Computed values

- Ta2VC (space group P6_3/mmc, No. 194): PBEsol volume 13.9 Å^3/atom
- TiWPt6 (space group P-6m2, No. 187): LDA volume 14.8 Å^3/atom
- Ca2LaSe3 (space group C2/m): PBEsol volume 25.9 Å^3/atom
- HgCu4 (space group I4/m, No. 87): PBEsol volume 13.1 Å^3/atom
- alpha-zinc pyrovanadate (space group C2/c, No. 15), +1% biaxial strain in the (001) plane: r2SCAN volume 13.3 Å^3/atom; vs observed: unstrained Zn2V2O7 (C2/m): volume = 12.71 Å³/atom (diffraction)
- TiAs (space group P63/mmc), +4.5% uniaxial strain along [11-20]: LDA volume 16.7 Å^3/atom
- Tl2SCl6 (space group Immm, No. 71): r2SCAN volume 26.1 Å^3/atom
- CdHfN2 (space group R-3m), -1.6% biaxial strain in the (0001) plane: WC volume 12.3 Å^3/atom
- AlTe (aluminum monotelluride) (space group I4/mcm, No. 140): PET-OMat-S (machine-learned potential) volume 28.6 Å^3/atom
- ordered HgS0.8Se0.2 (space group Imm2, No. 44): r2SCAN volume 26.7 Å^3/atom
- Mg2InN (space group R-3m, No. 166): SevenNet-l3i5 (machine-learned potential) volume 17.5 Å^3/atom
- Ti6InSn (space group P-6m2): r2SCAN volume 17.9 Å^3/atom
- Ba4Hf3O10 (space group I4/mmm, No. 139), at 2 GPa: MACE-MPA-0+D3(BJ) (machine-learned potential) volume 15.3 Å^3/atom
- BaSr2NiO4 (space group C2/c, No. 15): HSE06 volume 16.5 Å^3/atom
- Mg2TiPb (space group C2/m, No. 12): r2SCAN volume 20.5 Å^3/atom
- CuO (copper(II) oxide) (space group F-43m, No. 216), +1.2% uniaxial strain along [110]: r2SCAN volume 11.1 Å^3/atom; vs observed: unstrained CuO (C2/c): volume = 10.13 Å³/atom (diffraction)
- Li2HgSnSeTe3 (space group Cm, No. 8), +0.8% uniaxial strain along [010]: LDA volume 29.3 Å^3/atom
- CdIn2PbO6 (space group R3): r2SCAN+rVV10 volume 13.2 Å^3/atom
- Al3As2Sb (space group I-4m2): LDA volume 24.3 Å^3/atom
- ScGeS (space group P4/nmm, No. 129): r2SCAN+SOC volume 18.2 Å^3/atom
- Ag2CdSiS2Te2 (space group Fmm2): PBEsol volume 25.8 Å^3/atom
- Zn4SSeTe2 (space group I-42m, No. 121): PBEsol+D3(BJ)+U volume 23.0 Å^3/atom
- HfTe (space group P-6m2, No. 187): PBEsol (remark: doubtful: two programs disagree under PBEsol) volume 22.6 Å^3/atom
- SnGe3Si8 (space group P3m1): PBEsol volume 21.7 Å^3/atom
- RuGa2 (space group Fddd, No. 70), +0.75% biaxial strain in the (001) plane: SCAN+rVV10 volume 13.9 Å^3/atom
- TaMo3 (space group P2/m): PET-MAD-S 1.6 (machine-learned potential) volume 16.2 Å^3/atom
- CsLuS2 (space group P6_3/mmc, No. 194): PBEsol volume 26.7 Å^3/atom
- Pd3Zn2Al (space group Cmmm, No. 65): vdW-DF-C09 volume 13.9 Å^3/atom
- CuTi2As3 (space group P-4m2, No. 115): PBEsol volume 15.6 Å^3/atom
- Sc2CuIn (space group P4/mmm, No. 123): r2SCAN volume 19.7 Å^3/atom
- NbMo2 (space group Cmcm, No. 63), at 4 GPa: r2SCAN volume 16.1 Å^3/atom
- Si2N2O (space group Cmc21), +1.6% biaxial strain in the (100) plane: r2SCAN volume 12.2 Å^3/atom; vs observed: unstrained Si2N2O (Cmc21): volume = 11.82 Å³/atom (diffraction)